{"compound": "PdSiSe₃", "space_group": "C2/m", "method": "r2SCAN+rVV10", "mass per unit volume [g/cc]": 5.153, "mean NN distance [Å]": 2.322, "lattice constant a [Å]": 14.62, "b lattice parameter [Å]": 3.582, "cell parameter along the c axis [Å]": 9.490, "cell angle beta (conventional cell) [deg]": 105.6}
{"compound": "MgFe6Ge6", "space_group": "P6/mmm", "system": "(10-11) surface, 7.5 Å film", "method": "DFT (r2SCAN)", "remark": "doubtful", "workfunction [eV]": 4.45}
{"compound": "RhAgCuI₆", "space_group": "R3", "method": "HSE06+D3(BJ)", "computed electronic band gap [eV]": 0.00}
{"compound": "WAlO4", "space_group": "Cmmm", "system": "Lu substituting for W, 1 in 4", "method": "DFT (PBEsol)", "remark": "doubtful: the average over energy may be far from the value at the Fermi level itself, and can even change the other way", "N(E) within ~0.4 eV of E_F [states/eV per atom]": 0.129}
{"compound": "Sn₄CuCo", "space_group": "R3̄m", "system": "(112̄0) surface, slab thickness = 4.4 Å", "method": "SOGGA", "N(E) within ~0.2 eV of E_F [states/eV per atom]": 0.784}
{"compound": "ZnMgS₂", "space_group": "P4̄m2", "system": "Ga_Mg, substituted fraction x = 1/8", "method": "PET-OMat-S (machine-learned potential)", "substitution energy E_sub [eV]": 2.16}
{"compound": "Zn₄SrSi₃", "space_group": "P4/mmm", "system": "Ba_Sr, substituted fraction x = 1/4", "method": "hybrid DFT (HSE06)", "N(E) within ~0.4 eV of E_F [states/eV per atom]": 0.178}
{"compound": "InNiMg", "space_group": "Pnma", "system": "(0 1 0) surface, slab thickness = 10.7 Å", "method": "SevenNet-l3i5 (machine-learned potential)", "surface energy γ [J m-2]": 0.70}
{"compound": "RhGa4Al", "space_group": "I4/mcm", "system": "Sn substituting for Al, 1 in 4", "method": "MACE-MPA-0 (machine-learned potential)", "substitution energy E_sub [eV]": 0.97}
{"compound": "Ga₆ZnCa₂", "space_group": "C2/m", "method": "WC", "remark": "doubtful: it includes the strain energy of another functional's geometry", "formation energy [eV per atom]": -0.36}
{"compound": "AuMg₂Ba", "space_group": "R3m", "method": "DFT (PBEsol)", "lowest zone-center optical phonon frequency (negative if imaginary) [cm^-1]": 55.69}
{"compound": "Zr2C", "space_group": "R-3m", "system": "(11-20) surface, 5.0 Å film", "method": "hybrid DFT (HSE06)", "workfunction [eV]": 3.13}
{"compound": "C15 Co₂Ti", "space_group": "Fd3̄m", "system": "Ag_Ti, substituted fraction x = 1/16", "method": "MACE-MPA-0 (machine-learned potential)", "substitution energy E_sub [eV]": 1.37}
{"compound": "In₅TiZr₄", "space_group": "P4/mmm", "method": "SOGGA", "N(E) within ~0.4 eV of E_F [states/eV per atom]": 0.736}
{"compound": "wurtzite InP", "space_group": "P6₃mc", "system": "Mo_In, substituted fraction x = 1/18", "method": "hybrid DFT (HSE06)", "remark": "doubtful", "computed maximum gap around the Fermi energy [eV]": 0.636, "expt.": "InP (P63mc): band gap 1.42 eV (nanostructure, 300 K, photoluminescence)"}
{"compound": "Pd₅Ir", "space_group": "P6̄m2", "system": "(112̄0) surface, slab thickness = 6.8 Å", "method": "hybrid DFT (HSE06)", "workfunction [eV]": 4.86}
{"compound": "Os₄YLa", "space_group": "F4̄3m", "system": "V_Y⁰, 48-site supercell", "method": "MS-B86bl", "N(E) within ~0.4 eV of E_F [states/eV per atom]": 1.150}
{"compound": "Hf₂TeSe₅", "space_group": "Pm", "method": "r2SCAN+D3(BJ)", "atomic volume [Å3/atom]": 24.8}
{"compound": "Cr2ZrS4", "space_group": "C2/m", "method": "DFT (PBEsol)", "formation energy [eV per atom]": -1.01}
{"compound": "SnInSc₄C₂", "space_group": "P6̄m2", "system": "Ta_Sc (site 1 of 2), substituted fraction x = 1/16", "method": "mBEEF", "N(E) within ~0.4 eV of E_F [states/eV per atom]": 0.381}
{"compound": "Sn₃O₄", "space_group": "Pbam", "system": "(1 0 0) surface, slab thickness = 7.3 Å", "method": "vdW-DF-C09", "ionization energy [eV]": 5.51}
{"compound": "half-Heusler PbPtHf", "space_group": "F4̄3m", "system": "(1 1 0) surface, slab thickness = 6.8 Å", "method": "r2SCAN+SOC", "computed electronic band gap [eV]": 0.00}
{"compound": "CuGeAsS", "space_group": "R3m", "system": "P_As, doped with 12.5% phosphorus", "method": "r2SCAN+D3(BJ)+SOC", "N(E) within ~0.4 eV of E_F [states/eV per atom]": 0.085}
{"compound": "Zn₃MgO₄", "space_group": "P2₁/m", "system": "(0 1 0) surface, slab thickness = 4.5 Å", "method": "r2SCAN+D3(BJ)", "EA [eV]": 4.57}
{"compound": "RbCsH₂Br₄", "space_group": "I422", "method": "DFT (PBEsol)", "formation energy [eV per atom]": -1.18}
{"compound": "Cu₂PdSc₂", "space_group": "P4/mbm", "system": "(1 0 0) surface, slab thickness = 13.7 Å", "method": "HSEsol", "computed electronic band gap [eV]": 0.00}
{"compound": "AlCoFe₄", "system": "(110)-oriented film, roughly 8 Å in thickness, outermost Al sites occupied by Ga", "method": "DFT (PBEsol)", "mean NN distance [Å]": 2.385, "geometric thickness (center to center of the outermost atoms) [Å]": 6.678, "separation between a replacement atom and the closest atom in the rest of the thin film [Å]": 2.483}
{"compound": "Co₃Fe₂", "system": "(0001)-oriented film, ≈8-Å-thick layer, film plane {111} in the underlying cubic frame, outermost Co exchanged for Mn", "method": "hybrid DFT (HSE06)", "computed electronic band gap [eV]": 0.00}
{"compound": "ZrHf₄C₅", "space_group": "I4/m", "system": "(1 1 0) surface, slab thickness = 15.5 Å", "method": "HISS", "remark": "doubtful: it includes the strain energy of another functional's geometry", "surface energy γ [J m-2]": 2.95}
{"compound": "Al₂Ga₂Sr₃", "space_group": "C2/m", "system": "Cd_Al, substituted fraction x = 1/8", "method": "hybrid DFT (HSE06)", "N(E) within ~0.4 eV of E_F [states/eV per atom]": 0.501}
{"compound": "In₂AlSi₃C₃N₃", "space_group": "P31m", "method": "DFT (PBEsol)", "remark": "doubtful", "harmonic average of the effective mass of holes over crystal directions [mₑ]": 0.626}
{"compound": "LiNbO2", "space_group": "R3m", "system": "(11-20) surface, 5.8 Å film", "method": "r2SCAN+D3(BJ)", "surface energy γ [J m-2]": 2.76}